Calculated properties

Task: estimate the r2SCAN result for ZrAuInSn in Pmmm.
Answer: lattice constant a 4.165 Å, lattice constant b 4.366 Å and lattice constant c 4.586 Å

Task: estimate the vdW-DF2 result for CoPt₈ (100) in I4/mmm (12.4 Å film).
Answer: net magnetic moment 0.41 μB per atom

Q: What does HSE12s give for a neutral Ca vacancy in Ca2Zn7Al in P-4m2 (30-atom cell)?
A: The density of states within about 0.4 eV of the Fermi level is 0.441 states/eV per atom.

Q: What does PBEsol give for Al substituting for Hg in Hg4ZnSeTe4 in I-4 (1 in 12)?
A: The substitution energy is -0.16 eV.

Task: estimate the r2SCAN result for Gd2O2Te in I4/mmm.
Answer: volume 19.8 Å³ per atom
Experimentally, it has a volume of 19.67 Å³/atom (diffraction).

Q: What does HISS give for Ag₂SnTe₃ (010) in Fdd2 (6.8 Å film) (remark: doubtful: the gap is so narrow that the bands may be crossed or inverted)?
A: The theoretical smallest direct gap is 0.787 eV.

Q: What does OFR2 give for TiCu₂Ni₃ in Imm2?
A: The density of states within about 0.4 eV of the Fermi level is 0.735 states/eV per atom and the energy of mixing from TiCu5 and TiNi5 in the F-43m structure is 5.115 meV/atom.

Q: What does EAM (force field) give for NiAl12 in Im-3?
A: The longitudinal speed of sound in a polycrystal is 6.616 km/s, the transverse speed of sound in a polycrystal is 3.056 km/s and the elastic Debye temperature is 393.8 K.

Task: estimate the r2SCAN result for HfNi₂As₂ (112̄0) in P3̄m1 (5.9 Å film).
Answer: work function 4.61 eV

Task: estimate the PBEsol result for NiAu₃ in P4/mmm.
Answer: theoretical band gap 0.00 eV

Task: estimate the HSEsol result for gamma′-Ni₃Al (311) (5.3 Å film) (remark: doubtful: it includes the strain energy of another functional's geometry).
Answer: surface energy 2.44 J/m²

Task: estimate the r2SCAN+D3(BJ) result for the V_Si⁰ defect in Y₃PdZn₃Si₂ in P31m (27-atom cell).
Answer: density of states within about 0.4 eV of the Fermi level 0.428 states/eV per atom

Task: estimate the LDA result for the V_Zn⁰ defect (site 1 of 7) in CdZn₇SeTe₇ in P1 (32-atom cell, from the pure elements) (remark: doubtful: it includes the strain energy of another functional's geometry).
Answer: formation energy 1.99 eV

Q: What does PBEsol+DMFT give for the Mn_V defect (site 2 of 2) in Ta₄V₃C₇ in R3̄m (11.1% Mn)?
A: The largest lasting moment of a d shell in the paramagnet is 1.729 μB and the largest instantaneous moment of a d shell is 2.429 μB.

Q: What does r2SCAN give for a neutral Pt-on-Zn antisite (site 2 of 2) in TaPt4Zn3 in P4/mmm (32-atom cell, from the pure elements)?
A: The formation energy is 1.13 eV.

Q: What does PBEsol give for a two-dimensional crystal of ScTaO₄ in P2/m (2 layers)?
A: The electron affinity is 4.59 eV.